First-principles data

(0001)-oriented β-Ge3N4 surface, thickness t = 6.2 Å | PET-OMat-S+D3(BJ) (machine-learned potential) | surface energy 2.18 J/m2
Hg3S2Te (P3m1), neutral S antisite on the Te site, 24-atom supercell, referenced to the pure elements | PET-OMat-S (machine-learned potential) | formation energy -0.04 eV
Pd8In2Se (P4/mmm) | LDA | lattice constant a 3.963 Å | lattice constant c 10.88 Å; vs lab value: a = 4.005, c = 10.952 Å (powder diffraction)
(001)-oriented baddeleyite-type O2Ti surface, thickness t = 7.4 Å | PBEsol | ionization energy 7.73 eV; vs lab value: O2Ti (P42/mnm): ionisation energy = 7.57 eV (single crystal, (001) face, UPS work function plus XPS valence-band edge)
cobalt platinum silicide CoPtSi4 (R-3m) | PBEsol | density of states within about 0.2 eV of the Fermi level 0.195 states/eV per atom
tantalum tungsten molybdenum silicide TaWMo2Si8 (Cmm2) | PBEsol | elastic Debye temperature 629.0 K
(11-20)-oriented AsCaSbZn2 surface (P3m1), thickness t = 8.5 Å | r2SCAN | electron affinity 3.20 eV
tantalum nitride TaN, film, in (11-20) orientation,, around 9 angstroms thick, outermost tantalum swapped out for tungsten | PBEsol | density of states within about 0.2 eV of the Fermi level 0.441 states/eV per atom